DFT results

compound	symmetry	method	calculated bandgap energy [eV]	observed
VCrMgO4	#74	HSE06	2.70	-
NiNbP2	#62	r2SCAN	0.00	-
4H-PbI2	P63mc	HSE06+D3	2.82	PbI2 (P63mc): band gap = 2.39 eV (film, differential reflectance)
Bi2Sr2O2Te3	#12	HSE06	1.25	-
K2C2O4	Pbam	DD-r2SCANH	7.03	-
SnInZr	#63	r2SCAN	0.00	-
Cd2UO5	C2/c	DD-r2SCANH with spin-orbit coupling	4.30	-
La2GeTe4	#122	HSE06	1.17	-
cubic CdF2	-	HSE06	5.21	band gap = 8.0 eV (cubic fluorite)
wurtzite MgTe	-	an optimally tuned hybrid with spin-orbit coupling	3.92	band gap = 3.49 eV (β, wurtzite, direct)
Na2PdO2	Cmc21	HSE06+D3	3.53	-
Zn3Au9La	#12	r2SCAN	0.00	-